Simulation summary

rhombohedral KBiO$_2$ in R-3m
functional: DFT (PBE)
calculated density: 6.455 g/cm^3
average nearest-neighbor distance ⟨d$_{NN}$⟩: 2.546 angstrom
cell length a: 3.627 angstrom
lattice constant c: 18.98 angstrom
mean distance between the oxygen site and the 6 closest atoms: 2.635 angstrom

InAlP2 in R-3m
functional: DFT (PBE)
calculated density: 4.515 g/cm^3
average nearest-neighbor distance ⟨d$_{NN}$⟩: 2.606 angstrom
cell length a: 3.755 angstrom
lattice constant c: 18.41 angstrom
mean distance between the phosphorus site and the 6 closest atoms: 2.660 angstrom

cubic TaPt$_3$ in Pm-3m
functional: DFT (PBEsol)
calculated density: 20.63 g/cm^3
average nearest-neighbor distance ⟨d$_{NN}$⟩: 2.794 angstrom
cell length a: 3.951 angstrom
mean distance between the tantalum site and the 12 closest atoms: 2.794 angstrom

orthorhombic RuS$_2$ in Pnnm
functional: r2SCAN+D3(BJ)
calculated density: 6.024 g/cm^3
average nearest-neighbor distance ⟨d$_{NN}$⟩: 2.257 angstrom
cell length a: 4.541 angstrom
b-axis length: 5.626 angstrom
lattice constant c: 3.564 angstrom
min. NN distance for Ru: 2.329 angstrom
observed: RuS2 (pyrite, Pa-3): density = 6.23 g/cm³

rhombohedral LiInSe$_2$ in R-3m
functional: DFT (PBEsol)
calculated density: 5.502 g/cm^3
average nearest-neighbor distance ⟨d$_{NN}$⟩: 2.758 angstrom
cell length a: 3.896 angstrom
lattice constant c: 19.26 angstrom
mean distance between the indium site and the 6 closest atoms: 2.752 angstrom
observed: LiInSe2 (orthorhombic, Pna21): density = 4.47 g/cm³

rhombohedral YScGa$_2$N$_4$ in R-3m
functional: DFT (PBEsol)
calculated density: 6.171 g/cm^3
average nearest-neighbor distance ⟨d$_{NN}$⟩: 2.207 angstrom
cell length a: 3.175 angstrom
lattice constant c: 60.92 angstrom
mean distance between the gallium site and the 6 closest atoms: 2.181 angstrom

NiCu in P-6m2
functional: DFT (PBEsol)
calculated density: 9.362 g/cm^3
average nearest-neighbor distance ⟨d$_{NN}$⟩: 2.469 angstrom
cell length a: 2.469 angstrom
lattice constant c: 4.106 angstrom
mean distance between the nickel site and the 12 closest atoms: 2.484 angstrom

tetragonal Mo in I4/mmm
functional: DFT (PBE)
calculated density: 9.882 g/cm^3
average nearest-neighbor distance ⟨d$_{NN}$⟩: 2.637 angstrom
cell length a: 2.637 angstrom
lattice constant c: 4.637 angstrom
mean distance between the molybdenum site and the 12 closest atoms: 2.863 angstrom
observed: Mo (cubic, Im-3m): density = 10.2 g/cm³

hexagonal Sc$_2$Ga in P6$_3$/mmc
functional: DFT (r2SCAN)
calculated density: 4.335 g/cm^3
average nearest-neighbor distance ⟨d$_{NN}$⟩: 2.869 angstrom
cell length a: 4.805 angstrom
lattice constant c: 6.117 angstrom
mean distance between the gallium site and the 11 closest atoms: 3.040 angstrom

Al3PAsSb in P3m1
functional: DFT (PBEsol)
calculated density: 3.550 g/cm^3
average nearest-neighbor distance ⟨d$_{NN}$⟩: 2.450 angstrom
cell length a: 4.076 angstrom
lattice constant c: 10.03 angstrom
mean distance between the aluminum site and the 4 closest atoms: 2.503 angstrom

vacancy-ordered double perovskite Cs$_2$TeCl$_6$, -0.8% axial strain in the [110] direction
functional: DFT (PBE)
calculated density: 3.238 g/cm^3
average nearest-neighbor distance ⟨d$_{NN}$⟩: 2.835 angstrom
shortest center-to-vertex distance in the Te coordination polyhedron: 2.565 angstrom
longest Te bond length in the first coordination shell: 2.567 angstrom
average transverse strain: 0.211 %
observed: unstrained Cs2TeCl6 (Fm-3m): density = 3.5 g/cm³

MgGeO2 in Cm, at 2 GPa
functional: rev-vdW-DF2
calculated density: 4.565 g/cm^3
average nearest-neighbor distance ⟨d$_{NN}$⟩: 1.961 angstrom
mean distance between the magnesium site and the 5 closest atoms: 2.106 angstrom

Nb6InPb in Pm-3, -3% biaxial strain in the (001) plane
functional: DFT (PBEsol)
calculated density: 10.24 g/cm^3
average nearest-neighbor distance ⟨d$_{NN}$⟩: 2.618 angstrom
shortest center-to-vertex distance in the In coordination polyhedron: 2.884 angstrom
longest In bond length in the first coordination shell: 2.982 angstrom
strain component in the direction normal to (001): 3.199 %

cubic Lu$_2$Pb$_2$O$_7$ in Fd-3m
functional: DFT (PBEsol)
calculated density: 10.07 g/cm^3
average nearest-neighbor distance ⟨d$_{NN}$⟩: 2.187 angstrom
cell length a: 10.50 angstrom
mean distance between the lead site and the 6 closest atoms: 2.154 angstrom

NaCl-type CdS
functional: DFT (PBEsol)
calculated density: 6.098 g/cm^3
average nearest-neighbor distance ⟨d$_{NN}$⟩: 2.699 angstrom
cell length a: 5.399 angstrom
mean distance between the sulfur site and the 6 closest atoms: 2.699 angstrom
observed: a = 5.464 Å (powder); CdS (wurtzite, zincblende): density = 4.82 g/cm³ (300 K)

orthorhombic InGaSb$_2$ in Ima2
functional: DFT (PBEsol)
calculated density: 5.665 g/cm^3
average nearest-neighbor distance ⟨d$_{NN}$⟩: 2.693 angstrom
cell length a: 8.921 angstrom
b-axis length: 8.930 angstrom
lattice constant c: 12.60 angstrom

orthorhombic Hg$_2$MgSe$_2$Te in Immm
functional: DFT (PBEsol)
calculated density: 8.282 g/cm^3
average nearest-neighbor distance ⟨d$_{NN}$⟩: 2.821 angstrom
cell length a: 4.007 angstrom
b-axis length: 5.836 angstrom
lattice constant c: 12.19 angstrom
mean distance between the magnesium site and the 6 closest atoms: 2.826 angstrom

trigonal Pb$_2$GeSiO$_8$ in P3m1
functional: DFT (PBEsol)
calculated density: 3.616 g/cm^3
average nearest-neighbor distance ⟨d$_{NN}$⟩: 1.800 angstrom
cell length a: 5.659 angstrom
lattice constant c: 10.65 angstrom
mean distance between the lead site and the 4 closest atoms: 2.004 angstrom

HfSi5C4Ge2 in P3m1
functional: DFT (PBEsol)
calculated density: 5.084 g/cm^3
average nearest-neighbor distance ⟨d$_{NN}$⟩: 1.980 angstrom
cell length a: 3.272 angstrom
lattice constant c: 18.04 angstrom
mean distance between the hafnium site and the 3 closest atoms: 2.106 angstrom

rhombohedral InSc$_2$AlSe$_6$ in R3
functional: DFT (PBEsol)
calculated density: 5.034 g/cm^3
average nearest-neighbor distance ⟨d$_{NN}$⟩: 2.589 angstrom
cell length a: 6.686 angstrom
lattice constant c: 18.04 angstrom
mean distance between the selenium site and the 4 closest atoms: 2.676 angstrom

rhombohedral MgZnSn$_2$O$_6$ in R3
functional: DFT (PBE)
calculated density: 5.979 g/cm^3
average nearest-neighbor distance ⟨d$_{NN}$⟩: 2.056 angstrom
cell length a: 5.338 angstrom
lattice constant c: 14.29 angstrom
mean distance between the zinc site and the 3 closest atoms: 2.055 angstrom

cubic SiSn in Pm-3m, under 2 GPa pressure
functional: DFT (r2SCAN)
calculated density: 5.971 g/cm^3
average nearest-neighbor distance ⟨d$_{NN}$⟩: 2.982 angstrom
min. NN distance for Sn: 2.982 angstrom

cubic La$_3$Tl in Pm-3m, biaxially strained by +0.5% in the (001) plane
functional: DFT (PBEsol)
calculated density: 8.371 g/cm^3
average nearest-neighbor distance ⟨d$_{NN}$⟩: 3.512 angstrom
shortest center-to-vertex distance in the La coordination polyhedron: 3.512 angstrom
longest La bond length in the first coordination shell: 3.531 angstrom
strain component in the direction normal to (001): -0.589 %

cubic GeSiO$_4$ in F-43m
functional: DFT (PBE)
calculated density: 2.368 g/cm^3
average nearest-neighbor distance ⟨d$_{NN}$⟩: 1.636 angstrom
cell length a: 7.731 angstrom
mean distance between the germanium site and the 4 closest atoms: 1.730 angstrom